Calculated properties

Formula & Space group & System & Functional & Remark & Result & expt. \\
\hline
ErSF & P4/nmm, tetragonal & - & r2SCAN+rVV10 & - & mean atomic volume 15.4 Å3/atom & volume = 15.94 Å³/atom (diffraction) \\
Mo11FeSi24 & C2, monoclinic & - & r2SCAN & - & bulk modulus K 214 GPa & - \\
PbNi2InO6 & R3 & - & r2SCAN & - & ρ_calc 8.02 g/cc; E_hull (compound itself excluded from the hull) 44 meV atom⁻¹; atomization energy per atom 4.39 eV/atom; N(EF) 0.17 per eV per atom & - \\
CaMg2N2 & P-3m1, trigonal & - & r2SCAN, with faces that a learned potential relaxed and DFT didn't & - & E_f (5 nm NP, from slabs relaxed by MLIP, not DFT) -0.854 eV/atom & - \\
Sm8RhPd7Sb16 & I-4m2, tetragonal & - & PBEsol & 4f moments left out & magnetic moment per atom 0.00 μB per atom & - \\
211 MAX phase Cr2AlC & - & - & PBEsol & - & ρ_calc 5.51 g/cc; E_hull (compound itself excluded from the hull) -48 meV atom⁻¹; N(EF) 0.73 per eV per atom & density = 5.1 g/cm³ \\
Mn5Al2Ge & I4/mmm, tetragonal & - & r2SCAN & - & magnetic moment per atom 0.00 μB per atom & - \\
Au2BiSb3 & R-3, rhombohedral & - & r2SCAN+rVV10 & - & ρ_calc 10.42 g/cc; E_hull (compound itself excluded from the hull) 9 meV atom⁻¹; atomization energy per atom 3.13 eV/atom; N(EF) 0.39 per eV per atom & - \\
NbSb2 & C2/m & - & HSE06 & - & calculated E_gap 0.00 eV & - \\
scheelite-type ScVO4 & - & - & r2SCAN & without LO-TO splitting & highest-frequency Γ mode without LO–TO splitting 839 1/cm & highest zone-centre phonon = 826.1 cm⁻¹ (powder, Raman) \\
Zr3C2N & Immm, orthorhombic & (103) surface plane & r2SCAN & - & work function φ 3.07 eV & - \\
Ir2In3 & P-3m1, trigonal & (0001) surface plane & r2SCAN & - & E_surf 1.12 J/m2 & - \\
spinel ZnCr2O4 & - & - & r2SCAN & - & highest magnetic moment on any atom 2.40 μB; volume magnetization μ0M 0.00 T; magnetic energy difference ΔE = E_other − EFM (lowest-energy other order) -38 meV per magnetic atom & - \\
CaBi2 & Cmcm, orthorhombic & (021) surface plane & r2SCAN+rVV10 & - & work function φ 4.19 eV & - \\
Y3C4 & P4/mnc & (100) surface & r2SCAN & - & H2 adsorption energy ΔE_ads in the molecular state from r2SCAN -0.14 eV & - \\
CsTmCdTe3 & Cmcm & (010) surface & r2SCAN+rVV10 & - & E_surf 0.29 J/m2 & - \\
Ca2Co2I & P6_3/mmc, hexagonal & - & r2SCAN & the magnetic order is undecided & magnetic moment per atom 0.00 μB per atom & - \\
half-Heusler LiMgSb & - & - & HSE06 with spin-orbit coupling & - & difference between the direct and fundamental band gaps (HSE06+SOC) 0.86 eV; HSE06 band gap reduction due to spin-orbit coupling 0.23 eV & - \\
shannonite (Pb2O(CO3)) & - & - & r2SCAN+rVV10 & - & shear modulus of elasticity 20 GPa; Young's modulus (Y) 49 GPa & - \\
ordered Hf0.5Zr0.5O2 & P-4m2, tetragonal & Ca_Hf & r2SCAN, against HSE06's band edges & - & acceptor CTL w.r.t. VBM 1.29 eV; ionisation energy of the defect's deepest level with respect to the closer band edge 1.29 eV & - \\
Ti8C3N4 & C2/m, monoclinic & - & r2SCAN & - & magnetic moment per atom 0.00 μB per atom & - \\
sinhalite (MgAlBO4) & - & - & r2SCAN & - & enthalpy of formation -3.03 eV/atom & - \\
TlI-type SnS & - & scheme: MBD-FI, parts: layers & HSE06+TS (on r2SCAN+rVV10's structures) & - & interlayer binding energy at the HSE06+TS level 30.8 meV Å⁻² & - \\
Ag3BiSe2S2 & C2, monoclinic & - & r2SCAN+rVV10 & - & magnetic moment per atom 0.00 μB per atom & - \\
Mn3TeO6 & R-3 & - & r2SCAN & - & enthalpy of formation -1.68 eV/atom & - \\
Zr4GeC2 & Cmcm, orthorhombic & - & r2SCAN & - & γ (most stable face and termination) 1.78 J/m2; electron work function for the energetically most favorable surface orientation and termination 3.69 eV & - \\
monoclinic CoSb2 & P21/c & - & r2SCAN & - & calculated E_gap 0.00 eV & band gap = 0.17 eV (thermal gap) \\
SiO2 & C2/m, monoclinic & (001) surface plane & r2SCAN+rVV10 & - & χ (semilocal DFT) 2.15 eV; ionisation potential from a semi-local functional 8.69 eV & SiO2 (amorphous): electron affinity = 0.9 eV (298 K), ionisation energy = 9.4 eV \\
L21 Co2VAl & - & (110) surface plane & PET-MAD, on structures that it relaxed and DFT didn't & on (110), next to Co and V & E_ads(dissociated NH3, adjacent fragments, MLIP//MLIP) -0.91 eV & - \\
CsTbS2 & P6_3/mmc, hexagonal & - & r2SCAN+rVV10 & - & mean atomic volume 28.8 Å3/atom & - \\
CsSbTeO6 & Imma, orthorhombic & (013) surface plane & r2SCAN & may be polar & E_surf 1.24 J/m2 & - \\
Nb2Pt3 & Immm & - & r2SCAN & - & enthalpy of formation -0.73 eV/atom & - \\